Formula  Space group  Case  Theory  Remark  Volume per atom [Å³ per atom]  observed
Heusler Co2FeIn  Fm-3m, No. 225  -  SevenNet-l3i5 (machine-learned potential)  -  13.4  volume = 11.67 Å³/atom (diffraction)
GaAlSb2  P3m1, No. 156  -  DFT-LDA  -  28.1  -
MnAs (manganese monoarsenide)  P63/mmc, No. 194  wurtzite starting geometry  GGA-PBEsol  not the ground state  18.9  MnAs (Pnma): volume = 16.73 Å³/atom (diffraction)
TaNbCN  R3m  -  r²SCAN  -  11.1  -
TaNbMo2S8  Imm2, No. 44  ε_biax = -1% in the (010) plane  GFN1-xTB (tight binding)  -  16.9  -
defect chalcopyrite cadmium gallium telluride  -  -  GGA-PBE  -  33.5  volume = 31.32 Å³/atom (diffraction)
Zr4InAlN2  P-6m2, No. 187  ε_biax = -2% in the (0001) plane  PET-OMAD-S (machine-learned potential)  -  16.1  -
SiC (carborundum)  R-3m, No. 166  -  GGA-PBEsol  -  10.9  SiC (24-layer polytype, R3m): volume = 10.37 Å³/atom (diffraction)
Nb4Pb4C5Ge3  P3m1, No. 156  -  rev-vdW-DF2  -  19.8  -
PtCuTe2  P4/mmm, No. 123  -  GGA-PBEsol  -  20.6  -
Si3CGe2  P3m1, No. 156  at 4 GPa  GFN1-xTB (tight binding)  -  18.1  -
Heusler TiRu2Al  -  -  PET-OMat-S (machine-learned potential)  -  14.1  -
SrCa2F6  P-3m1, No. 164  -  GGA-PBE  -  15.1  -
Sn2GeSi  R3m, No. 160  -  PET-OMAD-S (machine-learned potential)  -  27.6  -
MgCd2HgTe4  Cm  +2.4% uniaxial strain along [001]  WC  -  34.6  -
AgAlNF  P3m1, No. 156  -  optB88-vdW  -  16.1  -